Crystal	Space group	System	Theory	Remark	Result	experimental value
Ga4Al3NAs6	R3m	on the lattice of Ga4Al3NP6	GW (G₀W₀@HSE06)	-	calculated lowest direct bandgap 0.951 eV	-
Sc4Ge2N	I4/mmm	-	r²SCAN	-	calculated bandgap energy 0.0 eV	-
Co4ZnIn3	P4/mmm	-	HSE06	-	C33 252.9 GPa; C44 97.21 GPa; polycrystalline Poisson's ratio ν (Hill average) 0.269; aggregate compressional wave velocity V_P 5.282 km/s; polycrystalline transverse sound velocity 2.969 km/s; Debye characteristic temperature from elastic data 409.8 K	-
SrCaIrRh3	R3m	+1% biaxial strain in the (11-20) plane	PET-MAD-S 1.6 (machine-learned potential)	-	strain energy per atom 2.337 meV atom⁻¹; average in-plane stress (σ_xx + σ_yy)/2 (tensile > 0) 2.003 GPa	-
MgY2GaO	P4/mmm	-	MACE-MPA-0 (machine-learned potential)	without LO-TO splitting	highest Γ-point phonon frequency 351 cm^-1	-
ordered TlBr0.8I0.2	C2/m	-	PET-OMAD-S (machine-learned potential)	-	bulk modulus B_0 20 GPa	-
CaPdGa4	Cmcm	-	PET-OMat-S (machine-learned potential)	-	bulk modulus B_0 64 GPa	-
BaNiCl6	R-3m	-	GGA-PBEsol	-	atomic volume 23 Å³/atom	-
ordered In0.25Ga0.75P0.5Sb0.5	Cmm2	-	MACE-MPA-0 (machine-learned potential)	-	heat of formation -0.2 eV atom⁻¹	-
Bi2S2Se	R-3m	-	rev-vdW-DF2	-	heat of formation -0.4 eV atom⁻¹	-
Pb2MgMoO6	C2/m	-	r²SCAN	-	median energy of optical excitations 5.339 eV	-
PtSi4	Ccce	at 5 GPa	r²SCAN	-	atomic volume 15 Å³/atom	-
n-decane (C10H22)	-	-	LDA	-	calculated bandgap energy 6.2 eV	-
Tl2BaCd2Se4	C2/m	-	WC	doubtful: it includes the strain energy of another functional's geometry	heat of formation -0.8 eV atom⁻¹	-
ordered Sb2S1.5Se1.5	-	ultrathin sheet, in-plane ε_xx = ε_yy = +1%	SCAN	doubtful	ionisation energy 5.7 eV	-
wurtzite InAs	P63mc	(10-10) in-plane biaxial strain of +1.6%	LDA	-	atomic volume 28 Å³/atom	unstrained InAs (F-43m): volume = 27.79 Å³/atom (diffraction)
SnZrMoS6	P3m1	-	rVV10	-	atomic volume 22 Å³/atom	-
ZnIn4P4O	R3m	-	r²SCAN	doubtful: the gap is so narrow that the bands may be inverted	average electron effective mass 0.06 m_e	-
FePt2Mn	Pmmm	-	rVV10	not the ground state	Debye characteristic temperature from elastic data 293.7 K	-
C18H8N4O2	C2/m	pressurized to 1.5 GPa	r²SCAN	-	m_h* (harmonic average over directions) 1.726 m_e	-
ordered Ba0.5Sr0.5HfO3	I-42m	-	SevenNet-l3i5 (machine-learned potential)	without LO-TO splitting	highest Γ-point phonon frequency 790 cm^-1	-
Co3PdSe4S4	C2/m	-	rVV10	-	electronic density of states near the Fermi level (within about 0.4 eV) 0.709 states/eV per atom	-
Fe2PtAu3Ir2	Pmmm	-	MACE-MPA-0 (machine-learned potential)	-	lowest Γ-point phonon frequency excluding acoustic modes (imaginary reported as negative) 50.58 cm^-1	-
α-CF4	C2/c	-	r²SCAN+D3(BJ)	-	calculated lowest direct bandgap 10.54 eV	-
GeSb2Te4	R3m	+2.4% uniaxial strain along [11-20]	HSE06	-	calculated lowest direct bandgap 0.397 eV	-
Ta2Mo5	C2/m	-	r²SCAN	-	a 10.11 Å; b-axis length 3.185 Å; lattice parameter c 7.120 Å; theoretical density 12.31 g/cm³; average nearest-neighbor distance 2.736 Å; conventional unit cell angle β 98.09 degrees	-
ordered Mg2Sn0.5Si0.5O4	P3m1	+1% [1-100] uniaxial strain	PET-OMAD-S (machine-learned potential)	-	strain energy per atom 0.217 meV atom⁻¹; uniaxial tensile stress (negative in compression) 0.546 GPa	-
VCr	Imma	-	HSE06	-	electronic density of states near the Fermi level (within about 0.2 eV) 0.488 states/eV per atom; mean Fermi velocity ⟨v_F⟩ 5.799 10⁵ m/s; shear modulus (VRH average) 92.25 GPa; E_VRH 246.1 GPa; polycrystalline Poisson's ratio ν (Hill average) 0.334; aggregate compressional wave velocity V_P 7.207 km/s	-
MnS	P42/mnm	-	PBEsol+DMFT	not the ground state	largest screened d-shell local moment in the paramagnetic phase 4.756 μ_B; largest unscreened (instantaneous) d-shell local moment 4.781 μ_B	-
Ti2MoCN2	I4mm	at 8 GPa	OFR2	-	electronic density of states near the Fermi level (within about 0.4 eV) 0.429 states/eV per atom	-
Hg2GeTe4	I-4	(100) in-plane biaxial strain of -2%	r²SCAN	-	calculated bandgap energy 0.4 eV	unstrained Hg2GeTe4 (I-4): band gap = 0.4 eV (polycrystal, Goldsmid-Sharp estimate from the measured Seebeck maximum)
ordered SnS0.2Te0.8	R3m	(11-20) in-plane biaxial strain of +3%	GGA-PBEsol	-	strain perpendicular to the (11-20) plane -1.738 %	-